Calculated properties

GLLB-SC predicts that an isolated sheet of α-PtO2 (P-3m1) (1 layer thick) has an average electron effective mass of 2.06 m₀.
HSE06@PBE gives alpha-LiGaO2 a computed minimum vertical band gap of 6.373 eV. Measurements on LiGaO2 (orthorhombic, Pna21) find a band gap of 5.6 eV.
PET-MAD-S 1.6 (machine-learned potential) predicts that neutral v_S in In2S3 (R-3c) (30-atom cell, In-rich growth conditions) has an E_f of 1.22 eV.
PBE predicts that neutral Pd_Si in GdRuPdSi2 (I-4m2) (25-atom simulation cell) has a density of states within about 0.4 eV of the Fermi energy of 0.557 states/eV per atom, a spin polarisation in the vicinity of the Fermi level of -11.22 %, a net μ_spin per cell of 35.21 Bohr magnetons and a maximum spin magnetic moment on a single atom of 6.969 Bohr magnetons.
PET-OMat-S (machine-learned potential) gives Pd_Ag (site 1 of 2) in 4H-Ag (substitution level 1/36) a substitution energy of -0.24 eV.
PBE0 gives Co substituting for Ag in RbAgO (I4/mmm) (1 in 12) a computed highest occupied to lowest unoccupied eigenvalue gap of 2.893 eV and a maximum spin magnetic moment on a single atom of 1.956 Bohr magnetons.
PBEsol predicts that YTh3P7Cl (Cm) (far pair) has a density of states within about 0.4 eV of the Fermi energy of 0.245 states/eV per atom.
HSE06@PBE predicts that a (11-20)-oriented film of CdHgS2 (~8 Å slab cut parallel to {110} of the cubic parent structure, with Se occupying the outermost S sites) has a computed minimum vertical band gap of 1.761 eV.
PBE predicts that SnGe2SiO8 (P2) has an a of 4.416 angstrom, a unit-cell parameter b of 5.439 angstrom, a length of lattice vector c of 4.894 angstrom, a density ρ of 5.935 g/cc, a mean nearest-neighbor separation of 1.862 angstrom and an angle β between the conventional lattice vectors a and c of 90.67 °.
PBE0@PBE predicts that the (010) surface of AlTaO4 (Pbcn) (5.7 Å film) has an electron affinity (EA) of 2.18 eV.
PBE predicts that Ge substituting for Mn in a sheet of MnBi2Te4 (1 in 4) has an a of 4.341 angstrom, a separation of the outermost nuclei along the surface normal of 10.91 angstrom, an average nearest-neighbor distance at the 6-coordinate dopant site of 2.998 angstrom and an areal strain based on area per atom of 0.382 %.
r2SCAN+rVV10 gives a sheet of TiSnSe4 (P2/m) (2 layers) a density of states within about 0.2 eV of the Fermi energy of 0.193 states/eV per atom.
PBE+D3(BJ) predicts that a sheet of WSSe (R3m) (4 layers) (remark: doubtful) has an E_vac − E_VBM of 3.31 eV.
PET-OMat-S (machine-learned potential) gives Al_Ge (site 2 of 2) in HfZrGe2O8 (I-4) (substitution level 1/4) a substitution energy of -1.44 eV.
LDA predicts that bcc Nb(110) (slab thickness = 6.9 Å) has a γ_surf of 2.45 J m-2. In experiments on Nb (Im-3m), the mean surface energy is 2.21 J/m² (at melting point, in vacuum, zero creep).
r²SCAN predicts that Mn2B(101) (I4/mcm) (slab thickness = 6.4 Å) (remark: doubtful) has a density of states within about 0.2 eV of the Fermi energy of 1.217 states/eV per atom.
PBE gives Fe2Co(010) (Fmmm) (slab thickness = 10.1 Å) a total magnetic moment per atom of 2.35 μB per atom.
PBE gives bcc Mo a density of states within about 0.4 eV of the Fermi energy of 0.654 states/eV per atom, a polarization-averaged intraband plasma energy of 8.552 eV and an orientation-averaged ρλ product of 6.055 10⁻¹⁶ Ω m². Measurements on it find a plasma energy of 7.46 eV (Drude fit by eye to infrared optical constants). Measurements on Mo (Im-3m) find a product of resistivity and mean free path of 6.2 10⁻¹⁶ Ω m² (film, 295 K, by Fuchs' model, Fuchs-Sondheimer fit of resistivity against thickness).
LDA gives CdO(001) (Fm-3m) (slab thickness = 18.8 Å) (remark: doubtful) a work function Φ of 5.31 eV.
PET-OMat-S (machine-learned potential) gives LaCu2Pt3 (Cmmm) a vt (polycrystal) of 2.017 km/s and a Debye temperature from elastic constants of 258.5 K.
PBEsol predicts that I substituting for Se (site 2 of 8) in Cd5Hg2ZnSe8 (Cm) (12.5% I) has an a of 16.08 angstrom, a unit-cell parameter b of 4.342 angstrom, a length of lattice vector c of 15.09 angstrom, an average nearest-neighbor distance at the 4-coordinate dopant site of 3.039 angstrom and a ΔV_atom/V_atom of 5.309 %.
r2SCAN+D3(BJ) predicts that Si4C2SnGe (I-4) has a cell volume per atom of 15.8 A^3/atom.
PBE predicts that HfSiC2(11-20) (R3m) (slab thickness = 9.8 Å) has an electron affinity (EA) of 2.92 eV.
PBE+D3 predicts that neutral v_Al (next to 1 Al and 3 Se) in a sheet of Al2SeS (pure-element reservoirs, 36-atom supercell) (remark: doubtful: it includes the strain energy of another functional's geometry) has an E_f of 2.57 eV.